First-principles data

GGA-PBEsol gives NiCu3Al4 (P4/mmm) (+1.5% biaxial strain in the (110) plane) an atomic volume of 13 Å3/atom.

GGA-PBEsol gives FeSn₂ intermetallic (Fmmm) an atomic volume of 18 Å3/atom. Experiment gives FeSn2 (I4/mcm) a volume of 18.92 Å³/atom (295 K, diffraction).

rigid-ion Morse (force field) gives tetragonal BaTiO₃ (P4mm) ([100] axis strained uniaxially by +2%) (remark: doubtful) an atomic volume of 13 Å3/atom. As measured, unstrained BaTiO3 (P4mm) has a volume of 12.81 Å³/atom (298 K, diffraction).

MACE-MPA-0 (machine-learned potential) predicts that the gadolinium oxide GdO (R3m) has an atomic volume of 19 Å3/atom.

GGA-PBE predicts that BaAl2HfO6 (R32) has an atomic volume of 11 Å3/atom.

GGA-PBEsol predicts that the magnesium tin antimonide Mg₁₄SnSb (Amm2) ((001)-plane biaxial strain: -2.4%) has an atomic volume of 22 Å3/atom.

WC gives InGa₂As₂Bi (P3m1) an atomic volume of 28 Å3/atom.

LAK predicts that w-BN (P6₃mc) has an atomic volume of 6 Å3/atom. When BN (F-43m) is measured, the volume is 5.91 Å³/atom (diffraction).

GGA-PBE gives IrCoAl₂ intermetallic (I4/mmm) an atomic volume of 13 Å3/atom.

GGA-PBE gives the strontium yttrium indium telluride Sr₂YInTe₅ (Cmc2₁) an atomic volume of 35 Å3/atom.

PBE+D3(BJ) predicts that the mercury zinc selenide Hg₂ZnSe₃ (C2) has an atomic volume of 24 Å3/atom.

PBE+D3(BJ) predicts that WMoS2Se2 (P-6m2) (+1.5% biaxial strain in the (0001) plane) has an atomic volume of 19 Å3/atom.